Formula; Space group; System; Theory; Remark; Conduction band minimum below the vacuum level [eV]; observed
InGaAlP3; C2221; (110) surface, 10.6 Å film; HSE06@PBE; -; 4.12; -
CsGeBr2Cl; Cm; (010) surface, 8.0 Å film; r2SCAN; -; 2.67; -
SnGeS₂Se₂; Pm; ultrathin sheet, 1 monolayer; HSE06@PBE; doubtful; 5.57; -
MoSe₂ (molybdenum diselenide); -; ultrathin sheet; PBEsol; -; 3.77; -
orthorhombic germanium monoselenide; -; ultrathin sheet, 3 ML; HSE06@PBE; -; 3.43; GeSe (Pnma): electron affinity = 4.27 eV (ionisation energy less the band gap)
GaCaGeH(112̄0) slab; P3m1; 10.4-Å-thick slab; LDA; -; 3.75; -
GeZrO₄(010) slab; P2₁/m; 3.7-Å-thick slab; PBE; -; 3.85; -
chalcopyrite zinc silicon phosphide(110) slab; I4̄2d; 17.2-Å-thick slab; PBE; -; 4.60; -
In6Te3Se2S; -; sheet; PBE0@PBE; doubtful; 3.65; -
Al3As2Sb; Imm2; (010) surface, 18.6 Å film; HSEsol; -; 4.24; -
ZnHgSe₂(112̄0) slab; P3m1; 6.2-Å-thick slab; PBE; -; 3.95; -
AgPS₃(010) slab; C2/m; 6.7-Å-thick slab; RPBE; -; 3.54; -
cotunnite-type calcium hydride(010) slab; -; 7.1-Å-thick slab; PBE; -; 1.40; -
InGaSe2; P-3m1; sheet, 1 layer; LDA; doubtful; 4.62; -
chalcopyrite cadmium germanium arsenide(110) slab; -; 8.4-Å-thick slab; r2SCAN; -; 4.40; -
VMoO5; P4/n; sheet, 2 layers; r2SCAN+rVV10; -; 5.76; -
alpha-lead difluoride(001) slab; -; 15.3-Å-thick slab; LDA; -; 2.23; -
Sb₂SeTe₂; -; point defect Va(Te) (q = 0) in a sheet, calculated in a cell of 35 atoms; LAK; doubtful; 4.05; -
AlGaCu₂O₄(112̄0) slab; P3̄m1; 5.9-Å-thick slab; PBE; -; 3.89; -
AlInO₃(100) slab; C2/m; 12.8-Å-thick slab; PBE+D3(BJ); -; 4.41; -
Ga₅PAs₂Sb₂(100) slab; Imm2; 6.3-Å-thick slab; BLYP; -; 4.08; -
orthorhombic CaTiO3; Pnma; (100) surface, 5.4 Å film; PBEsol; -; 3.21; -
GaInSTe(100) slab; Pmn2₁; 8.2-Å-thick slab; PBEsol; -; 4.94; -
wurtzite indium(III) antimonide(112̄0) slab; -; 7.0-Å-thick slab; LDA; -; 4.28; InSb (zincblende, F-43m): electron affinity = 4.59 eV (298 K)